Within MACE-MPA-0 (machine-learned potential), Ba$_{4}$HfZrPb$_{2}$O$_{12}$ (space group #139) is found to have a mean atomic volume of 15.8 A^3/atom. tantalum tungsten silicide (TaWSi$_{4}$) (space group #12) was studied in MACE-MPA-0 (machine-learned potential), where its mean atomic volume equals 14.0 A^3/atom. Within PET-OMat-S (machine-learned potential), lead cadmium tin telluride (PbCdSnTe$_{3}$) (space group #8) is found to have a mean atomic volume of 32.8 A^3/atom. Sc3Ga5BAl3N12 (space group P31m) was studied in r2SCAN, where its mean atomic volume equals 11.3 A^3/atom. Ba$_{2}$BiSbS$_{6}$ (space group #12) was studied in PET-MAD-S 1.6 (machine-learned potential), where its mean atomic volume equals 27.0 A^3/atom. intermetallic CuAl$_{4}$ (space group #71) was studied in PBEsol, where its mean atomic volume equals 15.1 A^3/atom. Within MACE-MPA-0 (machine-learned potential), MoGeSi (space group #12) is found to have a mean atomic volume of 14.5 A^3/atom. In the lab, Ni (Fm-3m) shows a volume of 10.94 Å³/atom (293 K, diffraction). Within EAM (force field), fcc Ni is found to have a mean atomic volume of 10.9 A^3/atom.